Computed values

| formula | space group | system | theory | calculated bandgap [eV] | experiment |
|---|---|---|---|---|---|
| Al$_2$SiSe(110) | I$\bar{4}$2d | film thickness 4.0 Å | HSE03 | 1.74 | - |
| indium gallium aluminum oxide (InGa$_2$AlO$_6$) | R$\bar{3}$ | (11$\bar{2}$0) face, film thickness 10.3 Å | DFT-HSE06 | 3.84 | - |
| Cs$_2$In$_2$As$_2$S | - | (110) film, approximately 12 Å thick, indexed in the ordered unit cell, with Tl on the outermost Cs sites | DFT (LDA) | 1.24 | - |
| B19 TiPd | - | - | DFT-HSE06 | 0.00 | - |
| tantalum nickel germanide (TaNiGe) | Pnma | - | HSEsol | 0.00 | - |
| intermetallic Ba$_6$Au$_2$Al(100) | Fmmm | film thickness 11.4 Å | HISS | 0.00 | - |
| intermetallic W$_5$RuIr$_4$(101) | P4/mmm | film thickness 10.9 Å | DFT-PBEsol | 0.00 | - |
| rubidium scandium mercury bromide (RbScHgBr$_6$) | P312 | (11$\bar{2}$0) face, film thickness 14.1 Å | DFT-HSE06 | 3.59 | - |
| intermetallic Fe$_5$Co$_3$Pd$_2$(101) | P4/mmm | film thickness 8.1 Å | DFT-r2SCAN | 0.00 | - |
| nickel gallium antimonide (Ni$_8$Ga$_2$Sb) | - | (001) film, approximately 11 Å thick, indexed in the ordered unit cell, with Co on the outermost Ni sites | DFT-PBEsol | 0.00 | - |
| titanium zinc antimonide (Ti$_8$ZnSb$_2$) | C2/m | (001) face, film thickness 12.7 Å | DFT-HSE06 | 0.00 | - |
| Al$_5$P$_2$Sb$_3$(100) | Imm2 | film thickness 8.3 Å | DFT-HSE06 | 1.64 | - |
| double perovskite La$_2$NiPtO$_6$ | - | - | DFT-HSE06 | 3.40 | - |
| strontium hexafluorogermanate (SrGeF$_6$) | R$\bar{3}$m | (11$\bar{2}$0) face, film thickness 10.7 Å | HSEsol | 8.16 | - |
| barium lead zirconium oxide (BaPb$_2$Zr$_3$O$_9$) | C2 | - | DFT-r2SCAN | 4.05 | - |
| intermetallic Ag$_7$Cu(100) | Cmmm | film thickness 19.4 Å | optPBE-vdW | 0.00 | - |
| intermetallic TiRuPtAl(110) | P4mm | film thickness 6.6 Å | DFT-PBEsol | 0.00 | - |
| C2SiGe5 | Pm | - | WC | 0.00 | - |
| Na6AsBi | P-6m2 | (11-20) surface, 7.9 Å film | HISS | 0.37 | - |
| Pt10PbGeP2 | I4/mmm | - | BLYP | 0.00 | - |
| Cs$_2$SnBr$_4$I$_2$ | I4/mmm | - | DFT-HSE06 | 1.97 | Cs2SnBr4I2 (alloy, Fm-3m): optical gap 1.63 eV (film, UV-vis-NIR absorption edge) |
| Pb7Ga2 | P-31m | - | LAK | 0.00 | - |
| elemental gallium (Ga) | - | (010) film, thickness of about 12 Å, with substitution of the outermost Ga by Al | optPBE-vdW | 0.00 | - |
| rubidium hexachlorohafnate (Rb$_2$HfCl$_6$) | R$\bar{3}$ | - | MS-PBEl | 4.48 | - |